Crystal	Symmetry	Case	Method	Atomic volume [Å³/atom]	experiment
tetragonal intermetallic MoMnCo2	P42/mmc	-	r2SCAN	12.4	-
monoclinic ZrOSe2	P21/m	NSP calculation	r2SCAN+rVV10	20.4	-
orthorhombic Sr3WP4 (strontium tungsten phosphide)	Pbca	-	r2SCAN	27.6	-
BaSrY2S5	Pnma	-	r2SCAN	27.9	-
monoclinic Nb4Si3 (niobium silicide)	C2/c	-	r2SCAN	15.9	-
tetragonal InSi2Sb	I-42d	-	r2SCAN+rVV10	27.1	-
orthorhombic MgSi3 (magnesium silicide)	Pbcm	-	r2SCAN	20.6	-
trigonal HfZr3C2 (hafnium zirconium carbide)	P-3m1	-	r2SCAN	17.1	-
tetragonal TlGaAs2 (thallium gallium arsenide)	I-42d	-	r2SCAN+rVV10	26.0	-
hexagonal intermetallic SrMg3In	P63mc	-	r2SCAN	27.7	-
VN2O7	P1	-	r2SCAN+U+rVV10	13.5	-
Sr2Ga3Si4	Cmc21	-	r2SCAN	23.3	-
rhombohedral BeAl2Ge2As4	R-3m	-	r2SCAN+rVV10	20.9	-
orthorhombic PtIr2O6 (platinum iridium oxide)	Pmn21	-	r2SCAN	10.7	-
cubic AcNiO3 (actinium nickel oxide)	Pm-3m	-	r2SCAN	11.8	-
CaSi2O5	Pbam	-	r2SCAN	9.5	CaSi2O5 (C2/c): volume 10.00 Å³/atom (diffraction)
monoclinic NaAgCuAuS2	C2/m	-	r2SCAN	19.6	-
orthorhombic Mg2CoSe3 (magnesium cobalt selenide)	Imm2	-	r2SCAN+rVV10	24.5	-
rhombohedral intermetallic Lu2Co15Ru2	R-3m	-	r2SCAN	12.7	-
orthorhombic InAl3N4 (indium aluminum nitride)	Pna21	-	r2SCAN	11.5	-
rhombohedral ScZrN (scandium zirconium nitride)	R3m	-	r2SCAN	15.8	-
Mn2SiO6	C2/m	-	r2SCAN+U	9.1	-
monoclinic Nd2Tb4O9 (neodymium terbium oxide)	P2/m	-	r2SCAN	14.3	-
orthorhombic RuB3 (ruthenium boride)	Pmmn	-	r2SCAN	8.4	-
rhombohedral intermetallic Ti3V2Os3	R-3m	-	OFR2	14.2	-
monoclinic Tl4SnS3 (thallium tin sulfide)	P21/c	-	r2SCAN+rVV10	27.7	Tl4SnS3 (P4/ncc): volume 27.26 Å³/atom (diffraction)
AgCuPtS2	P21/c	-	r2SCAN+rVV10	17.2	-
YBiS3	C2/m	-	r2SCAN	27.2	-
trigonal NaScTe2 (sodium scandium telluride)	P-3m1	-	r2SCAN	29.1	-
triclinic SrCeEuYBi2Au2O12	P1	-	r2SCAN	14.7	-
monoclinic GeAs2S5	P21/c	-	r2SCAN+rVV10	24.7	-
triclinic Zn3WO5 (zinc tungsten oxide)	P1	-	r2SCAN	11.9	-